At the r²SCAN+rVV10 level, intermetallic Li<sub>3</sub>LaBi<sub>2</sub> in No. 164 shows an E<sub>form</sub> of -0.9 eV atom⁻¹.
At the TASK level, low-cristobalite GaPO<sub>4</sub> shows an excess of the minimum direct energy gap over E<sub>g</sub> (DFT, TASK functional) of 0.00 eV.
According to HSE06, Br1 F4 Ga1 Rb2 in No. 123 has a calculated bandgap energy of 3.9 eV.
At the r²SCAN+rVV10 level, the sodium lithium vanadium oxide Na<sub>2</sub>LiVO<sub>4</sub> in No. 7 shows a V/N of 13 Å^3/atom.
According to r²SCAN+rVV10, Ag1 Br4 Sb1 in No. 13 has a calculated density of 4.95 g/cm³, an energy above the convex hull of competing phases of 32 meV atom⁻¹ and a cohesion energy of 2.54 eV atom⁻¹.
According to r2SCAN, Cu1 Ga2 Ge2 P5 in No. 5 has a calculated density of 4.27 g/cm³, an energy above the convex hull of competing phases of 16 meV atom⁻¹ and a cohesion energy of 3.72 eV atom⁻¹.
According to a learned potential, harmonic, on a structure that the potential relaxed and DFT didn't, Ba1 Be2 O8 P2 in No. 15 (element: Ba) has a lowest Γ-point optical phonon frequency from a machine-learned potential (negative if imaginary) of 74 cm^-1, a ML-potential frequency of the top Gamma-point phonon excluding the LO shift of 1220 cm^-1, a lowest vibrational wavenumber among modes that double the unit cell (machine-learned force field, negative when imaginary) of 60 cm^-1, a most negative phonon frequency (MLIP, 0 if no imaginary modes) of 0 cm^-1, an upper limit of the phonon spectrum predicted by an ML potential of 1263 cm^-1 and an average phonon frequency from a machine-learning interatomic potential of 549 cm^-1.
At the r2SCAN level, the tantalum tungsten carbide TaWC<sub>2</sub> in No. 194 shows a V/N of 11 Å^3/atom.
At the r²SCAN+rVV10 level, BaNb6S8 in P-3 shows a max. atomic moment of 0.08 μB, a μ<sub>0M</sub> of 0.01 T, an absolute DOS spin polarization at E<sub>F</sub> of 7 % and a FM stabilisation energy against the most favourable competing order of 19 meV per magnetic atom.
According to r²SCAN+rVV10, intermetallic CsAu<sub>2</sub>Cd<sub>2</sub> in No. 139 has a magnetic moment of 0.0 μB/atom.
According to r2SCAN, the nickel beryllium hydride Ni<sub>3</sub>BeH in No. 123 has a phonon-limited resistivity at 300 K along the most conductive direction (r2SCAN) of 4.84 micro-ohm cm, a ρ<sub>max</sub>/ρ<sub>min</sub> over crystal directions in r2SCAN of 2.33, a phonon contribution to the electrical resistivity at 77 K (Ziman formula) of 0.59 micro-ohm cm, a r2SCAN relative temperature coefficient of the electron-phonon resistivity, d(ln ρ)/dT, at 300 K of 0.452 % per K, a τ<sub>Drude</sub> (300 K, r2SCAN) of 28.9 fs and a r2SCAN plasma frequency of 5.32 eV.
According to r²SCAN+rVV10, C3 K1 Sb1 Sn1 in No. 164 has an E<sub>form</sub> of -0.2 eV atom⁻¹.
According to PBEsol, the zirconium titanium nitride ZrTiN<sub>2</sub> in No. 166 has a fully quasi-harmonic average linear thermal expansivity at 300 K using the PBEsol functional of 7.4 10⁻⁶/K and a fraction of the positive thermal expansion canceled by negative-Grüneisen modes at 300 K (PBEsol) of 0.0 %.
At the r2SCAN level, Na2 O6 Sb1 Ta1 in No. 11 shows an E<sub>form</sub> of -2.3 eV atom⁻¹.
At the r²SCAN+rVV10 level, the potassium cadmium phosphide KCdP in No. 129 shows a calculated density of 3.99 g/cm³, an energy above the convex hull of competing phases of -93 meV atom⁻¹ and a cohesion energy of 2.41 eV atom⁻¹.
At the PBEsol, quasi-harmonic to first order level, the lithium titanium nitride LiTi<sub>3</sub>N<sub>4</sub> in No. 12 shows an orientationally averaged linear TEC α at T = 300 K (GGA-PBEsol) of 9.1 10⁻⁶/K, an average α<sub>L</sub> (PBEsol, 300–1000 K) of 11.1 10⁻⁶/K and a thermodynamic Gruneisen parameter γ<sub>th</sub> from PBEsol at T = 300 K of 1.94.
At the PBEsol level, the tantalum silicide TaSi in No. 198 shows a lowest principal resistivity ρ<sub>min</sub> at 300 K (phonon scattering only) of 19.94 micro-ohm cm, a ratio of the resistivity along the least conductive direction to that along the most conductive of 1.00 and a 300 K nanowire resistivity for a square cross section 8 nm on a side of 42.1 micro-ohm cm.
According to HSE06+D3, the potassium tin arsenide KSnAs in No. 160 has a calculated bandgap energy of 1.2 eV. Measurements on KSnAs (P63mc) find a band gap of 0.65 eV (powder, diffuse reflectance).
According to r²SCAN+rVV10, the barium silicide Ba<sub>5</sub>Si<sub>3</sub> in No. 140 has a calculated density of 4.35 g/cm³ and a cohesion energy of 3.67 eV atom⁻¹.
At the r2SCAN level, the lithium aluminum arsenide Li<sub>3</sub>AlAs<sub>2</sub> in No. 72 shows a calculated bandgap energy of 1.5 eV.
At the r²SCAN+rVV10 level, Y2CoTe6 in Amm2 shows an E<sub>form</sub> of -0.8 eV atom⁻¹.
At the r2SCAN level, La2Ni2I in P-1 shows a ρ(300 K) of 136 micro-ohm cm.
At the r2SCAN level, intermetallic TiRhAu<sub>2</sub> in No. 59 shows a magnetic moment of 0.0 μB/atom.
At the r²SCAN+rVV10 level, the sodium mercury oxide Na<sub>2</sub>HgO<sub>2</sub> in No. 139 shows a calculated density of 6.19 g/cm³, an energy above the convex hull of competing phases of -146 meV atom⁻¹ and a cohesion energy of 2.97 eV atom⁻¹.
At the r²SCAN+rVV10 level, Cl6 Si1 Y4 in No. 55 shows a V/N of 30 Å^3/atom.
According to HSE06, the potassium sodium molybdenum oxide K<sub>3</sub>NaMo<sub>2</sub>O<sub>8</sub> in No. 164 has a magnetic moment of 0.0 μB/atom.
According to HSE06+D3, Br14 Pb5 Sr3 Te1 in No. 6 has a calculated bandgap energy of 2.5 eV.
At the r2SCAN level, Ca2 Cu2 H1 P2 in No. 187 shows a calculated density of 4.02 g/cm³, an energy above the convex hull of competing phases of 19 meV atom⁻¹, a cohesion energy of 3.84 eV atom⁻¹ and a DOS(E<sub>F</sub>) of 0.27 per eV per atom.
At the r2SCAN level, the zirconium titanium oxide ZrTiO<sub>4</sub> in No. 29 (remark: without LO-TO splitting) shows a highest Γ-point phonon frequency of 830 cm^-1. Experiment gives ZrTiO4 (zirconium titanate, Zr/Ti disordered, Pbcn) a highest zone-centre phonon of 790 cm⁻¹ (powder, Raman spectroscopy).
According to HSE06, the cesium zinc arsenide CsZnAs in No. 12 has a calculated bandgap energy of 1.8 eV.
According to r²SCAN+rVV10, the neodymium platinum beryllium boride NdPt<sub>3</sub>BeB in No. 187 (remark: 4f moments left out) has a magnetic moment of 0.0 μB/atom.
At the r2SCAN level, the lithium nickel copper silicide Li<sub>5</sub>NiCuSi<sub>2</sub> in No. 156 shows a calculated density of 3.02 g/cm³, a cohesion energy of 3.14 eV atom⁻¹ and a DOS(E<sub>F</sub>) of 0.434 per eV per atom.